{"compound": "KH", "space_group": "No. 225", "method": "r2SCAN", "remark": "without LO-TO splitting", "maximum zone-center phonon frequency (no LO-TO splitting) [cm⁻¹]": 480}
{"compound": "Ti₂HgN₂", "space_group": "No. 99", "method": "AM05", "N(E) within ~0.2 eV of EF [states/eV per atom]": 0.422}
{"compound": "BaTiO₃", "space_group": "No. 38", "method": "PBEsol", "wavenumber of the lowest-lying optical phonon at the Brillouin zone centre (negative if imaginary) [cm⁻¹]": -73.15, "mean high-frequency relative permittivity": 6.145, "directionally averaged long-wavelength refractive index": 2.479, "experimental value": "refractive index 2.395 (orthorhombic, at 589 nm, least principal value); BaTiO3 (P4mm): electronic permittivity 5.76 (square of refractive index)"}
{"compound": "Rb₂TeCl₃Br₃", "space_group": "No. 160", "system": "+1.5% uniaxial strain along [11-20]", "method": "MACE-MPA-0 (machine-learned potential)", "E_strain [meV atom⁻¹]": 0.192, "uniaxial stress (tension positive) [GPa]": 0.136}
{"compound": "GaAlPAs", "space_group": "Pmm2", "method": "MS2", "theoretical Eg (direct) [eV]": 1.753}
{"compound": "HgBa₂Ca₂Zn₃O₈", "space_group": "No. 123", "system": "+0.8% uniaxial strain along [100]", "method": "PET-OMAD-S (machine-learned potential)", "volume per atom [Å^3/atom]": 15.1}
{"compound": "rock-salt TaC", "method": "PBE", "volume per atom [Å^3/atom]": 11.1, "experimental value": "volume 11.04 Å³/atom (diffraction)"}
{"compound": "K₂SnO₃", "space_group": "No. 62", "system": "+3% biaxial strain in the (100) plane", "method": "MACE-MPA-0 (machine-learned potential)", "E_strain [meV atom⁻¹]": 8.719, "avg. in-plane stress (+ = tension) [GPa]": 2.340}